PBEsol run on ordered In0.8Al0.2N (space group Imm2), +1.2% uniaxial strain along [010] (remark: without LO-TO splitting) finished: highest zone-center phonon = 658 cm-1
PET-OMat-S (machine-learned potential) run on NiRhSb (space group P4/nmm) finished: shear modulus (Hill average) = 36.63 GPa, Young's modulus (Hill average) = 102.1 GPa, elastic constant C11 = 192.1 GPa, elastic constant C12 = 164.9 GPa, elastic constant C13 = 116.5 GPa, elastic constant C33 = 271.4 GPa
MACE-MPA-0 (machine-learned potential) run on wurtzite BP (space group P63mc), -2.4% uniaxial strain along [0001] finished: energy relative to the unstrained cell = 7.497 meV/atom, uniaxial stress, positive in tension = -8.514 GPa
r2SCAN run on MgSc2N (space group P63/mmc) finished: volume = 18 Å³/atom
r2SCAN+SOC run on Hf2N3W (space group Immm) finished: density of states within about 0.2 eV of the Fermi level = 0.304 states/eV per atom
SevenNet-l3i5 (machine-learned potential) run on Cd4S6SeZn3 (space group R3m), +1% biaxial strain in the (0001) plane, other dimensions held (remark: without LO-TO splitting) finished: highest zone-center phonon = 301 cm-1
PET-OMat-S (machine-learned potential) run on BaP2Ti (space group R-3m), on the lattice of BaZrP2 (remark: without LO-TO splitting) finished: highest zone-center phonon = 262 cm-1
r2SCAN+SOC run on nine-layer rhombohedral barium ruthenium trioxide, +1.8% shear strain between [1-100] and [11-20] finished: density of states within about 0.4 eV of the Fermi level = 0.581 states/eV per atom
r2SCAN-L run on BaP2RhRu (space group I-4m2) finished: density of states within about 0.2 eV of the Fermi level = 0.365 states/eV per atom
DD-r2SCANH run on K2Na2OSe (space group P4mm), -0.8% biaxial strain in the (100) plane finished: calculated band gap = 4.2 eV
TPSSh run on r-boron nitride (space group R3m), -1.5% uniaxial strain along [11-20] finished: calculated band gap = 5.0 eV [lab value: unstrained BN (3-layer polytype, R3m): optical gap = 5.95 eV (8 K, micro-photoluminescence)]
HSE06 run on Cu2ZnBr4 (space group P-42m) finished: lattice constant a = 5.762 Å, lattice constant c = 5.561 Å, density = 4.606 g/cm³, mean distance to the nearest neighbour = 2.453 Å
M06-SX run on Mg2O3Zn (space group P4/nmm) finished: calculated smallest direct gap = 5.374 eV
PBEsol run on C4NbTi2W (space group R3m) finished: elastic constant C33 = 530.4 GPa, elastic constant C44 = 231.1 GPa, Poisson's ratio (Hill average) = 0.227, longitudinal speed of sound in a polycrystal = 8.278 km/s, transverse speed of sound in a polycrystal = 4.921 km/s, elastic Debye temperature = 746.7 K
AM05 run on AgInSe4Zn2 (space group I-42m) (remark: without LO-TO splitting) finished: highest zone-center phonon = 219 cm-1
PBEsol run on SnSi7 (space group R3), +4.5% biaxial strain in the (0001) plane, other dimensions held finished: energy relative to the unstrained cell = 41.19 meV/atom, mean in-plane stress, positive in tension = 6.923 GPa
PET-OMat-S+D3(BJ) (machine-learned potential) run on BeCd3Se2Te2 (space group Pmm2) finished: formation energy = -0.4 eV/atom
r2SCAN+D3(BJ)-ATM run on Cs2F5OTa (space group I4mm) (remark: doubtful) finished: hole mass (harmonic mean over directions) = 3.558 m_e
r2SCAN-L run on HfMn3Ti2V6 (space group Immm) (remark: doubtful: it includes the strain energy of another functional's geometry) finished: energy of mixing from TiV2Mn and HfV2Mn in the Immm structure = 3.819 meV/atom
HSE06 run on GeVW (space group P-62m) (remark: doubtful: it includes the strain energy of another functional's geometry) finished: formation energy = 0.0 eV/atom
r2SCAN run on Ba6HfO8 (space group Fm-3m), at 1 GPa finished: lowest optical phonon at the zone centre (negative if imaginary) = 26.52 cm⁻¹, mean electronic relative permittivity = 3.662, long-wavelength refractive index (mean over directions) = 1.913, birefringence (extraordinary less ordinary index) = 0.000
rVV10 run on PS2 (space group C2/m) finished: volume = 21 Å³/atom
HSE06 run on RuNi2AgAl4 (space group P4/mmm) finished: formation energy = -0.5 eV/atom
r2SCAN+rVV10 run on HfS6TiZr (space group Cm) finished: hole mass (harmonic mean over directions) = 0.710 m_e